Simulation summary

When the Mg-Ir compound Mg3Ir [#194] (+4.5% equibiaxial strain in (0001), other strain components zero) is calculated with PET-OMat-S (machine-learned potential), the E_strain is 40.80 meV per atom and the mean in-plane normal stress in the tension-positive convention is 7.026 GPa.

We ran PBE+D3(BJ) on InGaO3 (indium gallium oxide) [#148] and found that its formation energy is -1.71 eV atom⁻¹.

We ran r2SCAN+D3(BJ)-ATM on rock-salt MgS [#225] (at a pressure of 5 GPa) and found that its mean electronic dielectric constant ε∞ is 4.938, its long-wavelength refractive index n∞ averaged over polarisation directions is 2.222 and its birefringence n∥ − n⊥ relative to the optic axis is 0.000. Experimentally, MgS (Fm-3m) at ambient pressure has a refractive index of 2.268 (at 589 nm, 298 K). Experimentally, MgS (rock-salt, Fm-3m) at ambient pressure has an electronic permittivity of 5.11.

We ran PET-OMat-S (machine-learned potential) on ordered Ge0.5Si0.5O2 [#4] (uniaxial strain ε = +1% along [100]) and found that its volume per atom is 15.6 Å³ per atom.

When ordered Sn0.3Si0.7 [#160] is calculated with DFT (PBEsol), the min. optical phonon freq. at Γ (imag. as negative) is 41.18 1/cm.

We ran SevenNet-0+D3(BJ) (machine-learned potential) on aphthitalite (K1.5Na0.5SO4) and found that its G_Hill is 20.96 GPa, its E_VRH is 52.84 GPa, its elastic stiffness coefficient c11 is 68.57 GPa, its elastic stiffness coefficient c12 is 27.35 GPa, its elastic stiffness coefficient c13 is 15.32 GPa and its elastic stiffness coefficient c33 is 77.35 GPa.

When BiAs3SeTe5 [#8] (lattice fixed to that of BiSb3SeTe5) is calculated with PBE+D3(BJ), the mean distance to the closest neighbouring atom is 2.710 angstrom and the average distance from the As site to the atoms in its nearest-neighbour shell is 2.890 angstrom.

We ran DFT (r2SCAN) on 2H-WSe2 [P63/mmc] and found that its theoretical electronic band gap is 1.11 eV. In experiments on WSe2 (P63/mmc), the band gap is 1.2 eV (n-type).

We ran PET-OMat-S (machine-learned potential) on wurtzite InN [#186] (+1.6% biaxial strain parallel to (0001)) and found that its volume per atom is 16.4 Å³ per atom. In experiments on unstrained InN (P63mc), the volume is 15.39 Å³/atom (diffraction).

We ran MACE-MPA-0+D3(BJ) (machine-learned potential) on GeSi6C7 [#119] (-1% biaxial strain parallel to (100)) and found that its volume per atom is 10.4 Å³ per atom.

We ran DFT (PBEsol) on α-cristobalite SiO2 [P41212] (at 12 GPa) and found that its min. optical phonon freq. at Γ (imag. as negative) is 88.44 1/cm and its mean electronic dielectric constant ε∞ is 2.805. As measured, SiO2 (P41212) at ambient pressure has an electronic permittivity of 2.21 (in the basal plane).

We ran DFT (PBEsol) on Ge3Si3N8 [Pm] and found that its cell parameter a is 7.825 angstrom, its unit cell dimension b is 2.995 angstrom, its c is 7.832 angstrom, its crystallographic density Dx is 4.309 g/cm³, its mean distance to the closest neighbouring atom is 1.763 angstrom and its angle between the a and c axes of the conventional cell is 119.6 degrees.